DFT results

Calculations on monoclinic NaH<sub>2</sub>I (P2<sub>1</sub>/m, no. 11) with SCAN+rVV10 (remark: doubtful) yield a direction-averaged hole mass m<sub>h</sub> (harmonic mean) of 1.271 m_e.
Calculations on RbBrCl2 (P63/mmc) with PET-MAD-S 1.6 (machine-learned potential) yield a volume per atom of 45.1 A^3/atom.
With HSE, we obtain for orthorhombic intermetallic Hf<sub>2</sub>PtAl<sub>3</sub> (Cmmm, no. 65) a θ<sub>D</sub>^el of 363.3 K.
Calculations on tetragonal intermetallic Ta<sub>2</sub>Zr<sub>2</sub>Ru (I4/mmm, no. 139) with MACE-MPA-0 (machine-learned potential) yield a bulk elastic modulus of 122 GPa.
Calculations on Sr3CaBr8 (I4/mmm) (+3% uniaxial strain along [001]) with HSE yield a calculated lowest direct band-gap energy E<sub>dir</sub> of 5.124 eV, an elastic strain energy of 5.230 meV atom⁻¹ and a uniaxial stress (+ tensile, − compressive) of 1.661 GPa.
Calculations on orthorhombic intermetallic FePt (Amm2, no. 38) with OFR2 yield a DOS within ~0.2 eV of E<sub>F</sub> of 0.694 states/eV per atom, a spin polarization near the Fermi level of -54.33 % and a largest local magnetic moment (spin contribution) of 3.003 μB. When FePt (P4/mmm) is measured, the ordered moment is 2.8 μB (for Fe).
With r²SCAN, we obtain for rhombohedral indium gallium aluminum arsenide In<sub>3</sub>GaAlAs<sub>5</sub> (R3m, no. 160) (remark: without LO-TO splitting) a highest-frequency Γ mode without LO–TO splitting of 365 cm-1.
Calculations on rhombohedral Sb<sub>2</sub>S<sub>2</sub>Se (R-3m, no. 166) with PET-MAD-S 1.6+D3(BJ) (machine-learned potential) yield a volume per atom of 25.0 A^3/atom.
Calculations on Ta3VMo2 (P4/mmm) with GGA-PBEsol (remark: without LO-TO splitting) yield a highest-frequency Γ mode without LO–TO splitting of 246 cm-1.
Calculations on triclinic ordered ScTe<sub>0.5</sub>Se<sub>1.5</sub> (P1, no. 1) (-1.5% biaxial strain in the (010) plane) with r2SCANh yield a calculated lowest direct band-gap energy E<sub>dir</sub> of 1.220 eV.
With GGA-PBEsol, we obtain for cubic intermetallic ScZrRhCu (F-43m, no. 216) (+1.5% biaxial strain in the (001) plane) a DOS within ~0.2 eV of E<sub>F</sub> of 0.756 states/eV per atom, a mean magnitude of the group velocity on the Fermi surface of 3.851 10⁵ m/s, an elastic strain energy of 3.251 meV atom⁻¹ and an average in-plane normal stress (+ tensile, − compressive) of 2.094 GPa.
Calculations on Ti2CoAl8 (P4/mmm) with EAM (force field) yield a volume per atom of 17.1 A^3/atom.